Computed values

boron nitride, ultrathin sheet | HSE06 | calculated E_gap 5.61 eV
ilmenite-type magnesium metastannate | PBE | calculated E_gap 2.59 eV; vs expt.: MgSnO3 (phase not stated): optical gap = 3.38 eV (film, direct allowed, spray-deposited from 1:1 Mg:Sn solution, annealed at 500 C, Tauc plot)
hafnium tungsten aluminum carbide (Hf3W3Al2C4) (P3m1) | WC | calculated E_gap 0.00 eV
alpha-cristobalite gallium(III) phosphate, -1.6% uniaxial deformation along [010] | LDA | calculated E_gap 4.38 eV; vs expt.: unstrained GaPO4 (P3121): band gap = 7.1 eV
CuAu-ordered Ga2PAs (P-4m2), -1% isotropic strain within the (100) plane | GW (G0W0 from PBE) | calculated E_gap 1.60 eV; vs expt.: unstrained GaP0.5As0.5 (alloy, F-43m): band gap = 2.05 eV
tantalum molybdenum silicide (TaMo2Si6) (C222) | r²SCAN+rVV10 | calculated E_gap 0.00 eV
Li2ScTa intermetallic (Pmm2), +0.75% uniaxial deformation along [100] | vdW-DF2 | calculated E_gap 0.00 eV
InAlPAs (Pmm2), +2% uniaxial deformation along [100] | PBEsol+D3(BJ) | calculated E_gap 1.11 eV
ScBN2 (R3m) | PBE | calculated E_gap 2.53 eV
rock-salt zinc monoxide | GW (G0W0 from PBE) | calculated E_gap 2.14 eV; vs expt.: ZnO (P63mc): band gap = 3.2 eV (300 K)
MgZnSe2 (P3m1) | HSE06@PBE | calculated E_gap 2.47 eV
cubic perovskite lanthanum aluminium oxide, at a pressure of 3 GPa | HSE06 | calculated E_gap 4.98 eV; vs expt.: LaAlO3 (perovskite, R-3c) at ambient pressure: band gap = 5.6 eV
TaWCo6 intermetallic (P4/mmm), -2.4% isotropic strain within the (001) plane | PBEsol | calculated E_gap 0.00 eV
W4S7Se (P3m1), +2.4% isotropic strain within the (0001) plane | PBE | calculated E_gap 0.39 eV
yavapaiite-type BaMoP2O8, +0.8% isotropic strain within the (001) plane | PBE | calculated E_gap 0.00 eV
nevskite (bismuth monoselenide) (P-3m1), -4.5% isotropic strain within the (0001) plane | PBE | calculated E_gap 0.00 eV